pyrite-type platinum diantimonide (space group Pa-3), (111)-oriented surface, 3.7 Å thick by DFT-PBE => calculated band gap 0.00 eV [measured: bulk PtSb2 (Pa-3): band gap = 0.1 eV (indirect, approximate, optical absorption)]
Mg5Al3 (space group Amm2) by MACE-MPA-0 (machine-learned potential) => bulk modulus 50 GPa
Al4HfZrC5 (space group Cm), aluminum-site tin (site 2 of 4), 1 of 12 replaced by PET-OMat-S (machine-learned potential) => substitution energy 2.12 eV
NbWSe4 (space group P-6m2), neutral Se vacancy (next to 3 Nb), 24-atom cell, from the pure elements by PET-OMat-S (machine-learned potential) (remark: doubtful: it includes the strain energy of another functional's geometry) => formation energy 2.34 eV
ZrSiC2 (space group R3m), (11-20)-oriented surface, 6.6 Å thick by DFT-PBE => ionization potential 3.58 eV
Si5CSn4 (space group P1) by DFT-HSE06 (remark: doubtful: the step to a band edge, which was taken from another method's bands, may not hold here) => calculated band gap 0.00 eV
HfVSe4 (space group P2/m) by DFT-PBEsol (remark: doubtful: it includes the strain energy of another functional's geometry) => formation energy -0.99 eV per atom
TiPtSSe3 (space group C2/m) by LAK (remark: doubtful: the gap is so narrow that the bands may be inverted) => mean electron effective mass 0.37 electron masses
Ti3CN2 (space group Immm), (001)-oriented surface, 9.0 Å thick by DFT-PBEsol => work function 3.08 eV
Al (aluminium), (111)-oriented surface, 11.5 Å thick by DFT-r2SCAN => work function 4.17 eV [measured: work function = 4.24 eV (fcc, single crystal, (111) face)]
Al2NP (space group P3m1), (11-20)-oriented surface, 3.5 Å thick by HSE06+D3(BJ) => electron affinity 2.80 eV
ordered Sb2S1.5Te1.5, antimony-site lead (site 2 of 2) in a sheet, 1 of 8 replaced by optB88-vdW (remark: doubtful) => work function 5.75 eV
LuAuSn (space group F-43m), (110) surface, 4.6 Å film by DFT-PBEsol => surface energy 1.28 J/m²
alpha-Si3N4 (space group P31c), S substituting for N (site 1 of 4), 1 in 16 by vdW-DF-cx (remark: doubtful: the moment doesn't fit the electron count, so bands are partly filled on this k-mesh) => net spin moment of the cell 0.833 μB, largest spin moment on one atom 0.176 μB
ordered Cd0.5Zn0.5Se0.5Te0.5 (space group R3m) by DFT-HSE06 => calculated band gap 1.70 eV
Ga5AlN6 (space group P31m), (10-10)-oriented surface, 4.8 Å thick by MACE-MPA-0 (machine-learned potential) => surface energy 1.65 J/m²
Cu3PS4 (space group Pmn21), neutral Cu-on-S antisite (site 1 of 3), 32-atom cell by DFT-PBE => mean outward shift of the defect site's first shell of neighbours 0.181 Å, largest shift of a host atom 0.319 Å
Ni2GeSi (space group Pmc21), (010) surface, 5.6 Å film by DFT (LDA) => surface energy 2.36 J/m²
Pt2Ag2MgPb (space group Imm2) by DFT-PBE => density of states within about 0.4 eV of the Fermi level 0.371 states/eV per atom
TiMoSi2 (space group P-6m2), (010)-oriented surface, 4.4 Å thick by DFT-PBEsol => work function 3.75 eV
PdSeS (space group P21/c), sulfur-site arsenic, 1 of 8 replaced by rVV10 => calculated gap between filled and empty levels 0.000 eV
Sn4PbS3Te2 (space group R3m), (11-20)-oriented surface, 6.5 Å thick by DFT-PBE => ionization potential 4.40 eV
Ca3P2O8 (space group R-3m), phosphorus-site silicon, 12.5% Si doping by DFT-PBEsol (remark: doubtful: the moment doesn't fit the electron count, so bands are partly filled on this k-mesh) => net spin moment of the cell 0.864 μB, largest spin moment on one atom 0.179 μB
TiTaGe2 (space group Amm2) by DFT (LDA) => lattice constant a 8.325 Å, lattice constant b 3.018 Å, lattice constant c 5.009 Å, density 9.873 g/cm³, mean distance to the nearest neighbour 2.676 Å, shortest distance between two atoms 2.662 Å
ordered HgS0.5Se0.5 (space group P3m1), (11-20)-oriented surface, 4.3 Å thick by RPBE => calculated smallest direct gap 1.689 eV
Mg2TiGeO6 (space group R3), neutral germanium antisite on the magnesium site (site 1 of 2), cell size N_atoms = 40 by DFT-PBE => mean outward shift of the defect site's first shell of neighbours 0.092 Å, largest shift of a host atom 0.122 Å
MgIn2S4 (magnesium thioindate) (space group I41/amd), indium-site silicon, 1 of 8 replaced by DFT-PBEsol => substitution energy 1.11 eV
Ga2S2Se (space group Imm2), (100) surface, 3.7 Å film by DFT-PBE => ionization potential 6.08 eV
NbPt2Si3 (space group Pmc21), neutral silicon monovacancy (next to 4 Nb and 2 Pt), 24-atom simulation cell, with respect to the elemental phases by DFT-PBEsol => formation energy 3.11 eV
fluorite cadmium difluoride, (111)-oriented surface, 15.9 Å thick by revPBE+D3(BJ) => calculated smallest direct gap 3.424 eV [measured: bulk CdF2 (Fm-3m): smallest direct gap = 8.4 eV]
Ge2Si5 (space group R-3m), germanium-site gallium (next to 1 Ge and 3 Si), 8.33% Ga doping by DFT-r2SCAN => calculated widest gap near the Fermi level 0.461 eV, calculated gap between filled and empty levels 0.000 eV
4H-germanium (space group P63/mmc), substitutional indium (site 2 of 2), 12.5% In doping by DFT-PBE (remark: doubtful) => net spin moment of the cell 0.154 μB, largest spin moment on one atom 0.028 μB